- FeAl (Imma): r2SCAN+rVV10 DOS within ~0.2 eV of E_F 0.545 states/eV per atom, average Fermi velocity 4.013 10⁵ m/s, degree of spin polarisation around E_F -51.39 %, maximum site-projected spin moment 2.403 μB; vs lab value: FeAl (Pm-3m): ordered moment = 0 μB (for Fe)
- HfMnIr₂ (Fm3̄m), (110) surface, 8.9-Å-thick slab: DFT-HSE06 electron work function 4.40 eV
- Nb₃Sb₂Te₅ (I4̄3m), tin at the antimony position (SnSb), 1/8 substitution: r2SCAN+rVV10 substitutional energy 0.75 eV
- FrCrN₂ (Fd3̄m), neutral chromium vacancy defect (VCr), 32-site supercell: DFT-HSE06 DOS within ~0.4 eV of E_F 0.160 states/eV per atom
- Ca₂SnS₄ (Pbam), neutral interstitial hydrogen atom (Hᵢ), 28-site supercell: DFT-HSE06 computed largest E_g near the Fermi energy 1.462 eV, computed energy separation between the highest filled and lowest empty states 0.000 eV; vs lab value: undoped Ca2SnS4 (orthorhombic): band gap = 2.32 eV
- SrCa₂N₂ (P3̄m1), silicon at the nitrogen position (SiN), 1/12 substitution: DFT-r2SCAN total magnetization of the cell 1 μB
- YPdZn (P-62m), (10-10) surface, 12.5 Å film: DFT-r2SCAN electron work function 3.21 eV
- V4Ni3 (P6/mmm): mBEEF DOS within ~0.4 eV of E_F 1.059 states/eV per atom
- CaMoO₄ (calcium molybdate) (I4₁/amd): r2SCAN0 computed largest E_g near the Fermi energy 6.492 eV, computed energy separation between the highest filled and lowest empty states 6.492 eV; vs lab value: CaMoO4 (tetragonal scheelite, I41/a): band gap = 3.79 eV (powder, UV-vis diffuse reflectance)
- BeCuGaSe₃ (Cm), (010) surface, 5.7-Å-thick slab: DFT-HSE06 mean nearest-neighbour distance 2.255 Å, slab thickness between the outermost nuclei 4.372 Å, shortest interatomic distance d_min 2.138 Å
- 2H-tungsten disulfide, tin at the tungsten position (SnW), 1/8 substitution: HSE06+D3(BJ) computed largest E_g near the Fermi energy 0.629 eV, computed energy separation between the highest filled and lowest empty states 0.000 eV; vs lab value: undoped WS2 (P63/mmc): band gap = 1.49 eV (scanning tunnelling spectroscopy)
- Sr₂BaCd₃Pb₂Te₈ (C2/m): DFT-r2SCAN crystal density 6.303 g/cm³, mean nearest-neighbour distance 3.184 Å, unit-cell parameter a 15.88 Å, cell length b 9.209 Å, unit-cell edge length c 9.184 Å, lattice parameter β (conventional cell) 125.1 deg
- NbTeI₃ (P2/c), two-dimensional crystal, layer number N = 1: DFT (LDA) (remark: doubtful) hole conductivity effective mass (directional harmonic mean) 0.835 m_0
- Pt₇Cu₅ (P4mm): r2SCAN+SOC DOS within ~0.4 eV of E_F 0.909 states/eV per atom
- TiNbGe (I4/mmm), (100) surface, 11.2-Å-thick slab: DFT-HSE06 (remark: doubtful: it includes the strain energy of another functional's geometry) surface energy γ 2.34 J m⁻²
- NaFeH3 (P63/mmc): PBEsol+DMFT max. long-lived d moment (PM state) 1.447 μB, highest instantaneous on-site magnetic moment of the d electrons 2.010 μB